{"compound": "MgO", "experimental value": "shear modulus = 131 GPa, Young's modulus = 320 GPa (cubic), C11 = 297.8 GPa (periclase, single crystal, 298 K), C12 = 95.08 GPa (NaCl type, single crystal, 298 K, adiabatic), C44 = 157.1 GPa (single crystal, 300 K, resonant ultrasound spectroscopy)", "method": "r2SCAN meta-GGA", "Voigt–Reuss–Hill shear modulus [GPa]": 138.1, "Young's modulus (Voigt–Reuss–Hill average) [GPa]": 326.6, "elastic stiffness constant C11 [GPa]": 321.0, "elastic stiffness constant C12 [GPa]": 96.32, "elastic stiffness constant C44 [GPa]": 158.6}
{"compound": "Mn3AlC", "space_group": "Pm-3m", "system": "-2.4% uniaxial strain along [110], other dimensions held", "experimental value": "unstrained Mn3AlC (perovskite type, Pm-3m): ordered moment = 1.25 μB (for Mn)", "method": "DFT (PBEsol)", "DOS within ~0.2 eV of EF [states/eV per atom]": 0.746, "spin polarization ratio near the Fermi energy [%]": -39.78, "max. atomic spin moment ms [μB]": 1.301}
{"compound": "trigonal Ga3Al2InN3P3", "space_group": "P31m, No. 157", "system": "+3% biaxial (11-20) strain at constant perpendicular cell length", "method": "DFT (PBE)", "mean nearest-neighbor separation [Å]": 2.124, "shortest N–neighbor distance in the first coordination shell [Å]": 2.010, "longest N bond length in the first coordination shell [Å]": 2.052}
{"compound": "TiNbSi2", "space_group": "Pmm2", "method": "TPSS", "DOS within ~0.2 eV of EF [states/eV per atom]": 0.571}
{"compound": "awaruite (Ni3Fe)", "experimental value": "C11 = 246 GPa (298 K)", "method": "DFT (PBEsol)", "DOS within ~0.2 eV of EF [states/eV per atom]": 0.718, "average electron speed at the Fermi level [10⁵ m/s]": 3.074, "spin polarization ratio near the Fermi energy [%]": -57.17, "Voigt–Reuss–Hill shear modulus [GPa]": 110.5, "Young's modulus (Voigt–Reuss–Hill average) [GPa]": 285.1, "elastic stiffness constant C11 [GPa]": 319.1}
{"compound": "monoclinic ordered Sn0.25Ge0.75Se", "space_group": "Cm, No. 8", "system": "shear strain of +2.25% between the [001] and [010] directions", "method": "rev-vdW-DF2", "calculated E_gap [eV]": 0.19}
{"compound": "Sn2GeSi", "space_group": "R3m", "system": "+2.4% biaxial strain in the (0001) plane", "method": "PET-OMat-S (machine-learned potential)", "total energy per atom referenced to zero strain [meV per atom]": 11.12, "average in-plane stress (tensile positive) [GPa]": 2.412}
{"compound": "TaVC", "space_group": "P3m1", "method": "PET-OMat-S (machine-learned potential)", "min. optical phonon freq. at Γ (imag. as negative) [cm^-1]": 171.2}
{"compound": "hexagonal Zr2TiC", "space_group": "P6_3/mmc, No. 194", "system": "+1.6% biaxial (0001) strain at constant perpendicular cell length", "method": "DFT (PBEsol)", "calculated E_gap [eV]": 0.00}
{"compound": "Ti2CN", "space_group": "Pmmm", "system": "Pmmm order", "method": "DFT (PBEsol)", "DOS within ~0.4 eV of EF [states/eV per atom]": 0.320}
{"compound": "hexagonal WS2", "space_group": "P6_3/mmc, No. 194", "system": "+2.4% biaxial (0001) strain at constant perpendicular cell length", "method": "DFT-LDA", "min. optical phonon freq. at Γ (imag. as negative) [cm^-1]": 27.62}
{"compound": "hexagonal NbWTe4", "space_group": "P-6m2, No. 187", "method": "rev-vdW-DF2", "lattice parameter along the a axis [Å]": 3.609, "density [g/cm³]": 8.277, "mean nearest-neighbor separation [Å]": 2.770}
{"compound": "triclinic H12CuSnN2O6", "space_group": "P-1, No. 2", "system": "-1.5% isotropic strain within the (100) plane", "method": "r2SCAN+D3(BJ)", "lattice parameter along the a axis [Å]": 4.815, "b-axis lattice constant [Å]": 5.429, "length of lattice vector c [Å]": 6.505, "density [g/cm³]": 3.283, "mean nearest-neighbor separation [Å]": 1.093, "shortest Sn–neighbor distance in the first coordination shell [Å]": 2.049}
{"compound": "cubic AcH2", "space_group": "Fm-3m, No. 225", "system": "under uniaxial strain of -2.25% in the [111] direction", "method": "SevenNet-l3i5 (machine-learned potential)", "total energy per atom referenced to zero strain [meV per atom]": 0.876, "uniaxial stress σ (positive in tension) [GPa]": -0.901}
{"compound": "trigonal HfNb2CN2", "space_group": "P3m1, No. 156", "system": "-1% isotropic strain within the (11-20) plane", "method": "r2SCAN meta-GGA", "mean atomic volume [Å3/atom]": 11.1}
{"compound": "trigonal HfSi3O8", "space_group": "P3m1, No. 156", "method": "HSE06@PBE", "calculated direct gap Eg,dir [eV]": 6.173}
{"compound": "cubic Co2FeTl", "space_group": "Fm-3m, No. 225", "method": "r2SCAN+rVV10", "remark": "doubtful: it includes the strain energy of another functional's geometry", "formation enthalpy [eV per atom]": 0.31}
{"compound": "rhombohedral ZnSiN2", "space_group": "R3m, No. 160", "method": "r2SCAN meta-GGA", "min. optical phonon freq. at Γ (imag. as negative) [cm^-1]": 173.4}
{"compound": "ZrTiN2", "space_group": "P4/mmm", "system": "-1.6% biaxial strain in the (001) plane", "method": "DFT (PBEsol)", "lattice parameter along the a axis [Å]": 3.070, "length of lattice vector c [Å]": 4.426, "density [g/cm³]": 6.653, "mean nearest-neighbor separation [Å]": 2.171, "shortest Zr–neighbor distance in the first coordination shell [Å]": 2.171, "longest Zr bond length in the first coordination shell [Å]": 2.213}
{"compound": "normal spinel Mg2SnO4", "space_group": "Fd-3m", "method": "r2SCAN meta-GGA", "remark": "without LO-TO splitting", "highest Γ-point phonon frequency [cm^-1]": 725}
{"compound": "orthorhombic Zr2W", "space_group": "Cmmm, No. 65", "method": "r2SCAN meta-GGA", "DOS within ~0.2 eV of EF [states/eV per atom]": 1.248}
{"compound": "CaZrMn4Si4", "space_group": "C2/m", "method": "DFT (PBEsol)", "total magnetic moment per atom [μB/atom]": 0.69}
{"compound": "monoclinic ordered Cd0.75Zn0.25S", "space_group": "Pm, No. 6", "system": "+0.5% isotropic strain within the (001) plane", "method": "PET-MAD-S 1.6 (machine-learned potential)", "total energy per atom referenced to zero strain [meV per atom]": 0.388, "average in-plane stress (tensile positive) [GPa]": 0.519}
{"compound": "orthorhombic GeTiO4", "space_group": "Cmmm, No. 65", "system": "with the lattice vectors of GeSiO4", "method": "DFT (PBEsol)", "εs": 27.5}
{"compound": "hexagonal Ta4NbVN6", "space_group": "P-6, No. 174", "system": "at a pressure of 2.5 GPa", "method": "DFT (PBEsol)", "calculated E_gap [eV]": 0.00}
{"compound": "trigonal Co2NiSi6", "space_group": "P-3m1, No. 164", "system": "-2.4% isotropic strain within the (0001) plane", "method": "DFT (PBE)", "remark": "doubtful", "total energy per atom referenced to zero strain [meV per atom]": 15.17}
{"compound": "B2 AlRh", "space_group": "Pm-3m", "system": "on the lattice of MnRh", "method": "PET-OMat-S (machine-learned potential)", "aggregate compressional wave velocity VP [km/s]": 5.987, "shear sound speed (polycrystalline) [km/s]": 3.286, "elastic-constant Debye temperature TD [K]": 453.6}
{"compound": "tetragonal ZrCuInBi", "space_group": "P4/nmm, No. 129", "system": "-1% isotropic strain within the (001) plane", "method": "DFT (PBE)", "DOS within ~0.2 eV of EF [states/eV per atom]": 0.412, "total energy per atom referenced to zero strain [meV per atom]": 2.363}
{"compound": "Pt3Te2", "system": "nanosheet, strained -2% along both in-plane axes", "method": "revPBE", "remark": "doubtful", "DOS within ~0.2 eV of EF [states/eV per atom]": 0.348}
{"compound": "orthorhombic CuCo2Ge2", "space_group": "Pmma, No. 51", "system": "+1.6% isotropic strain within the (100) plane", "method": "MACE-MPA-0 (machine-learned potential)", "mean atomic volume [Å3/atom]": 13.1}
{"compound": "Ba6GeN2Te", "space_group": "P-6m2", "system": "+1% biaxial strain in the (0001) plane, other dimensions held", "method": "DFT (PBE)", "calculated direct gap Eg,dir [eV]": 0.356}
{"compound": "orthorhombic Zr2TiVSi4", "space_group": "Pmmm, No. 47", "method": "DFT (PBE)", "mean atomic volume [Å3/atom]": 16.0}